## hexagonal ordered MoS0.5Se1.5 (#187)
rev-vdW-DF2 results
remark: doubtful: it includes the strain energy of another functional's geometry
formation enthalpy: -0.71 eV atom⁻¹

## rhombohedral NaBiO3 (sodium bismuthate(V)) (#161), initialized in the R3c phase
PBEsol results
bulk elastic modulus: 100 GPa

## tetragonal AlInGa2Sb4 (#115)
PBE results
lattice parameter a: 4.474 Å
c-axis length: 12.66 Å
crystal density: 5.035 g/cm3
mean nearest-neighbor separation: 2.723 Å
minimum first-shell distance around Al: 2.712 Å
maximum first-shell bond length around aluminum: 2.712 Å

## hexagonal AuAg2Sn (#187)
PBE results
formation enthalpy: 0.08 eV atom⁻¹

## orthorhombic Nb3V2N5 (#38)
PBEsol results
maximum first-shell bond length around niobium: 2.186 Å

## w-boron arsenide
PBEsol+D3(BJ) results
volume: 13.3 Å³ per atom
observed: BAs (F-43m): volume = 13.63 Å³/atom (diffraction)

## alpha-cristobalite-like CO2 (P41212), -3.6% biaxial strain in the (001) plane
GW (G₀W₀@PBE) results
theoretical energy band gap: 9.75 eV

## beta-silicon nitride (#176)
PBE results
remark: doubtful: it includes the strain energy of another functional's geometry
formation enthalpy: -1.17 eV atom⁻¹
observed: formation enthalpy = -828 kJ/mol (powder, 298.15 K, fluorine combustion calorimetry)

## tetragonal ordered In0.5Al0.5Sb (#115), (001) plane strained biaxially by -2.25%
r2SCAN results
theoretical energy band gap: 0.89 eV

## rhombohedral Tl3SbS3 (#160)
MACE-MPA-0 (machine-learned potential) results
formation enthalpy: -0.35 eV atom⁻¹

## cuprite-type argentous oxide, +0.75% uniaxial deformation along [110]
PET-MAD-S 1.6 (machine-learned potential) results
elastic strain energy: -0.080 meV/atom
axial stress under uniaxial loading (tensile positive): -0.081 GPa

## CuInIr4O8 (F-43m)
PBE results
volume: 12.5 Å³ per atom

## BaSrTi2O6 (Amm2), +1.5% biaxial strain in the (001) plane
PBE results
volume: 13.0 Å³ per atom

## monoclinic MoReSe4 (#8), -2.4% uniaxial deformation along [100]
rev-vdW-DF2 results
lattice parameter a: 12.91 Å
cell parameter along the b axis: 3.268 Å
c-axis length: 5.742 Å
crystal density: 8.282 g/cm3
mean nearest-neighbor separation: 2.520 Å
minimum first-shell distance around Re: 2.498 Å

## orthorhombic MnCdB4H16 (#35), constrained to the MgCdB4H16 lattice
WC results
net magnetization: 0.23 μ_B/atom

## rhombohedral Al7P4As3 (#160), ordered R3m structure with 14% unlike-atom pairs
PET-OMAD-S (machine-learned potential) results
energy difference ΔE with respect to the R3m arrangement having 43% dissimilar-atom pairs: 0.244 meV/atom